DFT results

I2 O2 W1 (I4/mmm) by optB86b-vdW => volume per atom 25 Å³/atom
Sn5Sb4Te3 (P3m1), no spin by r²SCAN+rVV10 => volume per atom 30 Å³/atom
Rh3CuSb2 (P-3m1) by r²SCAN+rVV10 => volume per atom 16 Å³/atom
LiZnN (F-43m) by r2SCAN => volume per atom 10 Å³/atom; vs measured: volume 9.67 Å³/atom (diffraction)
Al1 O2 Rb1 (Fd-3m) by r2SCAN => volume per atom 16 Å³/atom; vs measured: volume 15.47 Å³/atom (diffraction)
B2 Os3 Y1 (P6/mmm) by r2SCAN => volume per atom 13 Å³/atom
F1 O3 Sc1 Sr2 (I4mm) by r2SCAN => volume per atom 15 Å³/atom
TlZrS2 (P63/mmc) by r2SCAN => volume per atom 26 Å³/atom